DFT results

MoTi2Si6 (C222), substitutional vanadium impurity at the Mo site, site fraction 1/4
functional: DFT (PBEsol)
N(E) within ~0.4 eV of EF: 0.321 states/eV per atom

Bi2GaIn (P-4m2)
functional: DFT (PBEsol)
N(E) within ~0.4 eV of EF: 0.344 states/eV per atom

Nb2ZrHfO8 (I-42m), neutral Hf_Nb, periodic cell with 24 atoms
functional: DFT (PBEsol)
remark: doubtful
N(E) within ~0.4 eV of EF: 0.422 states/eV per atom

C1b PtMnSb, Ga_Sb, site fraction 1/8
functional: DFT (PBEsol)
N(E) within ~0.4 eV of EF: 0.333 states/eV per atom
M_tot per cell: 30.29 μ_B
highest spin moment of any atom: 3.792 μ_B

BC8 Ge, Ga_Ge, site fraction 1/32
functional: GFN1-xTB (tight binding)
N(E) within ~0.4 eV of EF: 0.216 states/eV per atom

Al12MoWTi2 (I4/mmm), neutral V_Ti, periodic cell with 32 atoms
functional: DFT (PBEsol)
N(E) within ~0.4 eV of EF: 0.397 states/eV per atom

Al4CuAu (Cmme)
functional: DFT-LDA
remark: doubtful
N(E) within ~0.4 eV of EF: 0.329 states/eV per atom

MoN (Amm2), Nb substituting for Mo, under -3% of biaxial strain in the (10-10) plane, 1 in 16
functional: r2SCAN meta-GGA
N(E) within ~0.4 eV of EF: 0.504 states/eV per atom

ZrN (Immm)
functional: DFT (PBE)
N(E) within ~0.4 eV of EF: 0.335 states/eV per atom
Drude ħω_p (rms average over x, y and z): 8.684 eV
directionally averaged resistivity–mean free path product: 6.741 10⁻¹⁶ Ω m²
measured: ZrN (Fm-3m): plasma energy = 7.35 eV (film, 295 K, Drude-Lorentz fit to published optical spectra)

fluorite-type CoSi2 (Fm-3m), Pt substituting for Co, 1 in 8
functional: rev-vdW-DF2
N(E) within ~0.4 eV of EF: 0.305 states/eV per atom

K2Mg5Sn3 (I4/mmm)
functional: DFT (PBEsol)
N(E) within ~0.4 eV of EF: 0.257 states/eV per atom

GaInTe2 (Pm), Cd_In (site 1 of 3), 16.7% Cd substitution
functional: PBE+D3(BJ)
N(E) within ~0.4 eV of EF: 0.392 states/eV per atom